First-principles data

1. orthorhombic potassium lithium selenide KLiSe in Pnma: r²SCAN+rVV10 hole mass (harmonic mean over directions) 0.833 m_e
2. rhombohedral GaOF in R3m, at p = 6 GPa: DFT (LDA) lowest optical phonon at the zone centre (negative if imaginary) 241.2 cm⁻¹
3. tetragonal intermetallic Zr₅Cd in P4/mmm: PET-MAD-S 1.6 (machine-learned potential) bulk modulus 75 GPa
4. tetragonal gallium antimonide GaSb in P4₂/mnm: DFT-r2SCAN (remark: without LO-TO splitting) top optical phonon 234 cm-1; vs experiment: GaSb (zinc blende, F-43m): highest zone-centre phonon = 225.6 cm⁻¹ (Raman scattering)
5. orthorhombic intermetallic Li₂Ga in Cmcm, uniaxial [010] strain of -1%: DFT-HSE06 calculated band gap 0.00 eV
6. cubic magnesium ruthenium hydride Mg₂RuH₆ in Fm3̄m: PBEsol+DMFT largest lasting moment of a d shell in the paramagnet 0.021 μB, largest instantaneous moment of a d shell 1.200 μB
7. rhombohedral intermetallic Mg₄Au₂In in R3̄m: r²SCAN+SOC density of states within about 0.2 eV of the Fermi level 0.321 states/eV per atom
8. ZrTaNb2N4 in Pmm2: vdW-DF3-opt1 density of states within about 0.2 eV of the Fermi level 0.357 states/eV per atom
9. L12 Mn3Pt in Pm-3m: DFT-r2SCAN density of states within about 0.2 eV of the Fermi level 0.770 states/eV per atom, mean Fermi velocity 3.263 10⁵ m/s, spin polarisation near the Fermi level -56.77 %, largest spin moment on one atom 4.039 μB; vs experiment: ordered moment = 3 μB (Cu3Au type, for Mn, 77 K, atomically ordered)
10. monoclinic Sr₃Ba₃S₂Se₄ in Cm: DFT-PBEsol bulk modulus 44 GPa
11. tetragonal magnesium cadmium zinc selenide Mg₂Cd₃ZnSe₆ in P4̄m2: DFT-PBEsol hole mass (harmonic mean over directions) 0.293 m_e, shear modulus (Hill average) 16.65 GPa, Young's modulus (Hill average) 45.14 GPa, elastic constant C11 80.03 GPa, elastic constant C12 30.94 GPa
12. BaSrAu2Si4P6 in Pm: DFT-HSE06 density 4.739 g/cm³, mean distance to the nearest neighbour 2.416 Å, lattice constant a 4.696 Å, lattice constant b 10.42 Å, lattice constant c 6.881 Å, β of the conventional cell 107.4 °
13. rhombohedral Sn₂Ge₂SSe₃ in R3m: DFT-PBEsol (remark: doubtful: it relaxed to a cell whose proportions differ from the given one's by over 8%) lowest optical phonon at the zone centre (negative if imaginary) 29.10 cm⁻¹
14. orthorhombic PdBaSiGe₂ in Fmm2: WC density of states within about 0.4 eV of the Fermi level 0.349 states/eV per atom
15. rhombohedral Cd₅S₃Te₂ in R3m: Stillinger-Weber (force field) (remark: without LO-TO splitting) top optical phonon 361 cm-1
16. monoclinic rubidium thallium indium oxide Rb₃Tl₂InO₆ in C2/m, same cell size and shape as Cs₃Tl₂InO₆: DFT-PBEsol calculated smallest direct gap 1.018 eV